{"compound": "monoclinic VTiLa2O6", "space_group": "P21/c", "system": "neutral oxygen vacancy (Vac_O)", "method": "DFT-r2SCAN", "net magnetic moment of the vacancy supercell relative to the pristine supercell [μB]": 0.21}
{"compound": "cubic Zn4Ir4Os4VTa3", "space_group": "P-43m", "system": "hydrogen in an interstitial position (H_i)", "method": "DFT-r2SCAN", "H–host binding energy for a single guest atom [eV]": -1.05, "change in cell volume induced by one extra hydrogen atom [Å3]": 3.7, "M_tot(host cell + one H atom) − M_tot(host cell) [μB]": 1.08}
{"compound": "(100)-oriented tetragonal Fe4TiScGe2 surface", "space_group": "P4/mmm", "method": "DFT-r2SCAN", "γ_surf [J m-2]": 1.71}
{"compound": "trigonal HfGe2N4", "space_group": "P-3m1", "method": "DFT-r2SCAN", "ΔH_f [eV atom⁻¹]": -0.67}
{"compound": "Sc2S3", "space_group": "R-3m", "expt.": "Sc2S3 (Fddd): optical gap 2.53 eV (at an unstated temperature, by diffuse reflectance, on a powder)", "method": "evGW0 from r2SCAN", "smallest direct gap from eigenvalue self-consistent GW0 [eV]": 4.11}
{"compound": "TiWO5", "space_group": "C2/m", "system": "(100) surface", "method": "band alignment in G0W0 (on r2SCAN's bands)", "ionization energy (G0W0) [eV]": 9.97, "EA (G0W0, most stable surface) [eV]": 6.71}
{"compound": "rhombohedral Ru13Ti8Ge7", "space_group": "R3m", "method": "DFT-r2SCAN", "ΔH_f [eV atom⁻¹]": -0.73}
{"compound": "monoclinic V6Sc4C9", "space_group": "C2/m", "method": "DFT-r2SCAN", "bulk modulus B_0 [GPa]": 219}
{"compound": "orthorhombic AgNaSiS3", "space_group": "C2221", "method": "r2SCAN+rVV10", "net spin moment [μB/atom]": 0.00}
{"compound": "Mg4Rh6CuAs6", "space_group": "Im-3m", "method": "DFT-r2SCAN", "average volume per atom [A^3/atom]": 15.8}
{"compound": "hexagonal HfGaSe3", "space_group": "P63/mmc", "method": "r2SCAN+rVV10", "mass per unit volume [g/cm3]": 6.48, "decomposition energy (negative if stable) [meV per atom]": 0, "cohesion energy [eV atom⁻¹]": 4.76}
{"compound": "LaFeB4", "space_group": "Pbam", "method": "DFT-r2SCAN", "mass per unit volume [g/cm3]": 6.05, "decomposition energy (negative if stable) [meV per atom]": 137, "cohesion energy [eV atom⁻¹]": 5.94, "density of states at the Fermi level [per eV per atom]": 0.20}
{"compound": "Na2BiNbO6", "space_group": "R3", "method": "DFT-r2SCAN", "ΔH_f [eV atom⁻¹]": -1.97}
{"compound": "galenobismutite (Bi2PbS4)", "expt.": "volume 25.03 Å³/atom (diffraction)", "method": "r2SCAN+rVV10", "average volume per atom [A^3/atom]": 24.9}
{"compound": "rhombohedral Au3PtNa2", "space_group": "R-3m", "method": "DFT-r2SCAN", "net spin moment [μB/atom]": 0.00}
{"compound": "(314)-oriented tetragonal RuTcV6 surface", "space_group": "I4/mmm", "method": "DFT-r2SCAN", "work function φ [eV]": 4.02}
{"compound": "(101)-oriented triclinic ZnPSe2S surface", "space_group": "P-1", "method": "DFT-r2SCAN", "γ_surf [J m-2]": 0.12}
{"compound": "MgCd2BeS4", "space_group": "Pc", "system": "(010) surface", "method": "r2SCAN+rVV10", "ionization energy [eV]": 6.54}
{"compound": "triclinic MnAs4O7", "space_group": "P1", "method": "r2SCAN+U", "mass per unit volume [g/cm3]": 3.99, "decomposition energy (negative if stable) [meV per atom]": 3}
{"compound": "Ta3Al2C", "space_group": "P4132", "system": "(221) surface", "method": "DFT-r2SCAN", "γ_surf [J m-2]": 2.55}
{"compound": "orthorhombic TeSO5", "space_group": "P212121", "method": "DFT-HSE06", "theoretical energy band gap [eV]": 4.76}
{"compound": "rhombohedral TaTi3N4", "space_group": "R-3m", "method": "DFT-r2SCAN", "mass per unit volume [g/cm3]": 8.08, "cohesion energy [eV atom⁻¹]": 6.86, "density of states at the Fermi level [per eV per atom]": 0.416}
{"compound": "Ni2Cd3Si", "space_group": "Fd-3m", "method": "DFT-r2SCAN", "bulk modulus B_0 [GPa]": 124}
{"compound": "Co16CP15", "space_group": "Cm", "method": "DFT-PBEsol", "ΔH_f [eV atom⁻¹]": -0.63}
{"compound": "(121)-oriented tetragonal Hf4CaO9 surface", "space_group": "I-4", "method": "DFT-r2SCAN", "γ_surf [J m-2]": 1.04}
{"compound": "Rh3Ge2", "space_group": "P-3m1", "method": "DFT-r2SCAN", "mass per unit volume [g/cm3]": 10.05, "decomposition energy (negative if stable) [meV per atom]": -12, "cohesion energy [eV atom⁻¹]": 5.33, "density of states at the Fermi level [per eV per atom]": 0.27}
{"compound": "hexagonal Zr4TlTe5", "space_group": "P63/mmc", "method": "r2SCAN+rVV10", "particle elongation (Gibbs–Wulff construction)": 1, "flatness of the equilibrium crystal shape": 2.62, "area fraction of the dominant facet family in the Wulff shape [%]": 59, "area-weighted mean surface energy from the Wulff construction [J m-2]": 0.65, "formation energy of a 5 nm nanoparticle [eV atom⁻¹]": -0.791}
{"compound": "CuAu-ordered In0.5Ga0.5P", "method": "r2SCANh", "average volume per atom [A^3/atom]": 22.8}
{"compound": "(011)-oriented orthorhombic W26C27 surface", "space_group": "Amm2", "method": "DFT-r2SCAN", "γ_surf [J m-2]": 3.34}
{"compound": "monoclinic CdAsSe2Br", "space_group": "C2/m", "method": "r2SCAN+rVV10", "shear modulus μ [GPa]": 14, "elastic modulus (E) [GPa]": 37}
{"compound": "orthorhombic SnNi2Co2Mn2Ge", "space_group": "Pmmm", "method": "DFT-r2SCAN", "average volume per atom [A^3/atom]": 12.7}
{"compound": "rhombohedral Bi4Ti3Cs", "space_group": "R-3m", "method": "r2SCAN+rVV10", "shear modulus μ [GPa]": 14, "elastic modulus (E) [GPa]": 39}